First-principles data

According to r2SCAN+rVV10, B$_2$NAs (P-6m2) has a volume of 14 Å³ per atom. According to GGA-PBEsol, Ni$_2$Co$_2$SiGe (P3m1) (at 2.5 GPa) has a volume of 11 Å³ per atom. According to GFN1-xTB (tight binding), In$_6$P$_2$NAs$_3$ (P31m) has a volume of 25 Å³ per atom. According to WC, Mg$_3$HgS$_2$Se$_2$ (P3m1) has a volume of 25 Å³ per atom. At the SevenNet-l3i5+D3(BJ) (machine-learned potential) level, AlGa$_6$N$_3$As$_4$ (R3m) (ε$_{biax}$ = +2% in the (0001) plane) shows a volume of 18 Å³ per atom. At the LDA level, SnGe$_4$SeTe$_4$ (Cm) shows a volume of 26 Å³ per atom. At the GGA-PBE level, SnZrCa$_2$O$_6$ (P4/mmm) shows a volume of 14 Å³ per atom. According to PET-OMAD-S (machine-learned potential), ordered Hf$_{0.5}$Zr$_{0.5}$Se$_2$ (P-4m2) has a volume of 23 Å³ per atom. At the PET-MAD-S 1.6 (machine-learned potential) level, GaZn$_4$AgOs$_2$ (R-3m) shows a volume of 14 Å³ per atom. At the WC level, Nb$_3$N$_2$O$_3$ (Cmc2$_1$) shows a volume of 13 Å³ per atom. According to GGA-PBEsol, FeCdSr$_2$O$_4$ (I4/mmm) (ε$_{biax}$ = -1.6% in the (100) plane) has a volume of 14 Å³ per atom. According to PET-OMAD-S (machine-learned potential), Al$_2$NP (P-4m2) has a volume of 15 Å³ per atom. At the MACE-MPA-0 (machine-learned potential) level, PdNiGeSi (Pm) (+1.6% uniaxial strain along [100]) shows a volume of 14 Å³ per atom. At the PET-OMAD-S (machine-learned potential) level, TaTiSi$_4$ (Amm2) shows a volume of 14 Å³ per atom. At the PET-OMAD-S+D3(BJ) (machine-learned potential) level, Sn$_3$Sr$_2$BaO$_9$ (P4/mmm) shows a volume of 13 Å³ per atom. According to GGA-PBE, TiCoLi$_2$O$_4$ (C2/m) has a volume of 9 Å³ per atom. At the GGA-PBEsol level, Sn$_2$TiSi$_3$O$_{12}$ (P2) (ε$_{biax}$ = -1% in the (100) plane) shows a volume of 15 Å³ per atom. At the MACE-MPA-0 (machine-learned potential) level, ordered CdS$_{0.2}$Se$_{0.8}$ (R3m) (ε$_{biax}$ = +3% in the (001) plane) shows a volume of 31 Å³ per atom. At the vdW-DF level, K2NiF4-type PbBa$_2$O$_4$ shows a volume of 19 Å³ per atom. As measured, it has a volume of 17.53 Å³/atom (diffraction). At the PET-MAD-S 1.6 (machine-learned potential) level, AgY (Cmcm) shows a volume of 25 Å³ per atom. Measurements on AgY (Pm-3m) find a volume of 23.70 Å³/atom (diffraction). According to SevenNet-l3i5 (machine-learned potential), Pd2Au3Ag (C2/m) (-0.5% biaxial strain in the (001) plane) has a volume of 17 Å³ per atom. According to rigid-ion Morse (force field), Ti$_2$SrBaO$_6$ (Pmm2) (under uniaxial strain of +2.4% in the [001] direction) (remark: doubtful) has a volume of 13 Å³ per atom. At the GGA-PBE level, Cd$_3$SeTe$_2$ (P-3m1) shows a volume of 27 Å³ per atom. According to MACE-MPA-0 (machine-learned potential), ordered Si$_{0.5}$Ge$_{0.25}$Sn$_{0.25}$ (P3m1) (under uniaxial strain of +1.5% in the [0001] direction) has a volume of 25 Å³ per atom.